First-principles data

DFT-r2SCAN predicts that low-temperature monoclinic BiBaO3 (#14) (remark: without LO-TO splitting) has a highest phonon wavenumber at q = 0 (without LO–TO splitting) of 568 cm-1. Measurements on BiBaO3 (monoclinic distorted perovskite, C2/m) find a highest zone-centre phonon of 570 cm⁻¹ (Raman scattering).
DFT-r2SCAN predicts that Bi2WO6 (C2/m) (remark: has imaginary modes; without LO-TO splitting) has a highest phonon wavenumber at q = 0 (without LO–TO splitting) of 891 cm-1. In the lab, Bi2WO6 (orthorhombic Aurivillius, Pca21) shows a highest zone-centre phonon of 816 cm⁻¹ (powder, 300 K, Raman).
HSE06 + spin-orbit coupling gives free holes in SnRb2Cl6 (#225) a S (600 K, doping 1e+18 cm⁻³) of 787 μV K⁻¹, a S (600 K, doping 1e+19 cm⁻³) of 588 μV K⁻¹, a S (600 K, doping 1e+20 cm⁻³) of 390 μV K⁻¹ and a S (600 K, doping 1e+21 cm⁻³) of 194 μV K⁻¹.
r²SCAN+U+rVV10 gives MoSnO2 (#13) (remark: may be too low, without LO-TO splitting) an ω_max of 559 cm-1.
DFT-r2SCAN predicts that D023-Ga3Zr (#139) has a root-mean-square displacement of Zr along one axis at 0 K of 0.034 Å and a root-mean-square displacement of Ga along one axis at 0 K of 0.044 Å.
DFT-r2SCAN predicts that Sr2LaNbN4 (Pmn21) (at 300 K) has an upper cut-off frequency enclosing 50% of the integrated spectral thermal conductivity κ(ω) for 100 nm grains of 61 cm-1 and an upper cut-off frequency enclosing 90% of the integrated spectral thermal conductivity κ(ω) for 100 nm grains of 148 cm-1.
DFT-r2SCAN predicts that AlH3 (#167) has an E_hull of 0.0 meV per atom, a crystal binding energy relative to isolated atoms of 2.72 eV per atom and a ρ_calc of 1.49 g/cm^3. In the lab, AlH3 (R-3c) shows a cohesive energy of 2.67 eV per atom and a density of 1.48 g/cm³.
DFT-r2SCAN predicts that Ru4BaP12 (#204) has a median phonon energy weighted by contribution to the resistivity at 77 K of 18 meV.
r²SCAN+rVV10 gives InTeO3Br (#14) (remark: without LO-TO splitting) a highest phonon wavenumber at q = 0 (without LO–TO splitting) of 749 cm-1.
DFT-r2SCAN predicts that NiLaP (#194) has a volume of 19.2 A^3/atom.
DFT-r2SCAN gives CuBaP2O7 (#2) an ω_max of 1245 cm-1, a maximum longitudinal phonon frequency at the Gamma point of 1245 cm-1, a ⟨ωph⟩ of 468 cm-1, a Debye temperature from the mean lattice vibrational frequency of 897 K, a largest gap in the vibrational density of states (VDOS) of 137 cm-1 and a zero-point vibrational energy of 87.0 meV per atom.
DFT-r2SCAN predicts that Cr3Si-type RhNb3 (at 600 K) has a median mean free path of heat carriers of 26 nm, a median group velocity vg of the heat carriers of 2.4 km s⁻¹ and a median relaxation time τ of the heat carriers of 12 ps.